gallium(II) oxide (GaO) [Imm2], -1% uniaxial deformation along [010] / r2SCAN meta-GGA / longest O bond length in the first coordination shell: 1.897 Å / mean transverse normal strain: 0.183 %
Si4 Sr1 Y1 [I-4m2] / r2SCAN meta-GGA / enthalpy of formation: -0.50 eV/atom
Hg1 P2 Sr2 [I4/mmm] / SOGGA (remark: without LO-TO splitting) / highest-frequency Γ mode without LO–TO splitting: 351 cm⁻¹
NaAuSnSe2 [P2/c] / DFT (PBEsol) (remark: doubtful: the gap is so narrow that the bands may be inverted) / average electron effective mass: 0.28 m₀
Cr1 Rh4 [I4/m], +1% [100] uniaxial strain, lateral dimensions fixed / MGGAC / magnetic moment: 0.34 μB per atom
Pd1 S2 Se1 Sn1 [C2/m] / revTPSS (remark: doubtful: it includes the strain energy of another functional's geometry) / enthalpy of formation: -0.31 eV/atom
Ir1 Na1 Se2 [P-3m1] / DFT (PBEsol) / harmonic mean of the directional hole effective masses: 0.914 m₀ / Voigt–Reuss–Hill shear modulus: 33.44 GPa / isotropic Young's modulus in the Voigt–Reuss–Hill (VRH) scheme: 85.37 GPa / elastic stiffness coefficient c11: 145.3 GPa / elastic stiffness coefficient c12: 50.48 GPa
ordered In0.8Ga0.2P0.4Sb0.6 [R3m], under biaxial strain of +1% in the (0001) plane / TM / E_strain: 1.744 meV per atom / direction-averaged in-plane stress σip (positive for tension): 1.008 GPa
SrLi2S2 [P-3m1] / r2SCAN meta-GGA / average electron effective mass: 0.65 m₀
MgIr2In [Fm-3m] / HSEsol / calculated energy gap: 0.00 eV
carborundum (SiC) [Imm2], under 5 GPa pressure / GFN1-xTB (tight binding) / mean atomic volume: 11.3 A^3/atom; vs lab value: SiC (R3m) at ambient pressure: volume 10.36 Å³/atom (diffraction)
N4 Ti3 W1 [Pmm2] / DFT (PBEsol) / compression modulus: 303 GPa